DFT results

## C2H10N2O5 [P21212]
DFT (LDA) results
m_h* (harmonic average over directions): 4.204 m_0

## Sr2CrNbO6 [C2/m], AFM, alternating (010) planes
DFT (r2SCAN) results
max. atomic spin moment m_s: 2.697 Bohr magnetons

## KF5 [I41/amd]
PET-MAD-S 1.6 (machine-learned potential) results
remark: doubtful: it relaxed to a cell whose proportions differ from the given one's by over 8%
V/N: 16.1 Å^3/atom

## Cs2SnF4I2 [I4/mmm]
PET-MAD-S 1.6+D3(BJ) (machine-learned potential) results
remark: without LO-TO splitting
highest optical phonon frequency at Γ: 507 1/cm

## Fe5Al3 [Cmmm], uniaxial [001] strain of +0.75%
MEAM (force field) results
V/N: 12.3 Å^3/atom

## Al2BiSbO8 [Immm]
hybrid DFT (HSE06) results
computed minimum direct energy gap: 2.076 eV

## SnPb4S2Te3 [I4mm]
vdW-DF results
computed minimum direct energy gap: 0.279 eV

## Cr8Co [I4/mmm], uniaxial [100] strain of -1.2%
DFT (r2SCAN) results
density of states within about 0.2 eV of the Fermi energy: 0.789 states/eV per atom
spin polarization around the Fermi energy: 18.39 %
max. atomic spin moment m_s: 1.712 Bohr magnetons

## bismuthinite (Bi2S3) [Pnma]
rev-vdW-DF2 results
V/N: 25.0 Å^3/atom
measured: volume = 24.91 Å³/atom (diffraction)

## VCr2Mn3 [P4/mmm]
DFT-PBEsol results
density of states within about 0.2 eV of the Fermi energy: 1.339 states/eV per atom

## Sc2Ru6B [Fm-3m]
r2SCAN-L results
E_f: -0.25 eV/atom

## ScRhGe [P-62m], uniaxial [11-20] strain of +0.8%
HISS results
computed E_g: 0.00 eV

## Ti8Co7Ir [I4/mmm], at p = 4 GPa
hybrid DFT (HSE06) results
computed E_g: 0.00 eV

## Ba2Ag4InSi3 [P-4m2]
PET-OMAD-S (machine-learned potential) results
remark: without LO-TO splitting
highest optical phonon frequency at Γ: 252 1/cm

## W2Si [P-31m]
TM results
V/N: 17.5 Å^3/atom

## SrRuTeO6 [P312], ε_biax = -0.75% in the (0001) plane
SCAN results
max. atomic spin moment m_s: 1.496 Bohr magnetons

## CoMn2Ni6 [C2/m]
DFT-PBEsol results
⟨d⟩ from the Mn site to its 12 NNs: 2.480 Å

## YAlCO [R-3m], -2.4% uniaxial strain along [11-20], other dimensions held
DFT-PBEsol results
CBM effective mass: 0.36 m_0

## Mo2VS4Se2 [P3m1]
r2SCAN+D3(BJ) results
remark: doubtful: it includes the strain energy of another functional's geometry
E_f: -0.96 eV/atom

## Hg4MnSe4Te [I-4]
hybrid DFT (HSE06) results
E_f: -0.45 eV/atom

## BaCoZnAl [R3m], (11-20) biaxial strain, ε_∥ = +4.5%, ε_⊥ = 0
DFT (LDA) results
density of states within about 0.2 eV of the Fermi energy: 0.829 states/eV per atom
mean carrier speed at the Fermi energy: 3.121 10⁵ m/s

## SrPbNb4O12 [P2/m]
DFT-PBEsol results
V/N: 13.3 Å^3/atom

## Rb3CoH6 [Fm-3m]
hybrid DFT (HSE06) results
computed minimum direct energy gap: 4.442 eV
VRH shear modulus G: 14.71 GPa
E_Hill: 36.80 GPa
elastic constant C11: 50.03 GPa
elastic constant C12: 11.93 GPa
elastic constant C44: 12.36 GPa

## Zn2SnSiSb4 [I-4]
DFT (r2SCAN) results
V/N: 29.5 Å^3/atom